Simulation summary

monoclinic Y₂O₃, uniaxial [100] strain of +1.5%
functional: r2SCAN
remark: without LO-TO splitting
highest zone-center phonon frequency: 608 cm⁻¹
expt.: unstrained Y2O3 (Ia-3): highest zone-centre phonon 592 cm⁻¹ (powder, Raman)

La₂Zn₂PSbO₂ (space group P4mm), uniaxial [100] strain of +1.5%
functional: r2SCAN
remark: without LO-TO splitting
highest zone-center phonon frequency: 419 cm⁻¹

RbTaF₆ (space group Fm-3m), uniaxial [001] strain of +2%, laterally clamped
functional: r2SCAN+D3(BJ)-ATM
remark: without LO-TO splitting
highest zone-center phonon frequency: 692 cm⁻¹

delta′-Ti2N (space group I41/amd)
functional: HSE12s
remark: without LO-TO splitting
highest zone-center phonon frequency: 664 cm⁻¹

TiNBr (space group R-3m), uniaxial [11-20] strain of -3%
functional: r2SCAN+D3(BJ)
remark: without LO-TO splitting
highest zone-center phonon frequency: 636 cm⁻¹

SrMgCo₂Si₂ (space group P-3m1)
functional: r2SCAN
remark: without LO-TO splitting
highest zone-center phonon frequency: 388 cm⁻¹

VRuFe₄ (space group F-43m)
functional: PBEsol
remark: doubtful; without LO-TO splitting
highest zone-center phonon frequency: 404 cm⁻¹

CaZr₂SeO₈ (space group Cmmm), with the lattice vectors of CaZr₂TeO₈
functional: r2SCAN
remark: without LO-TO splitting
highest zone-center phonon frequency: 727 cm⁻¹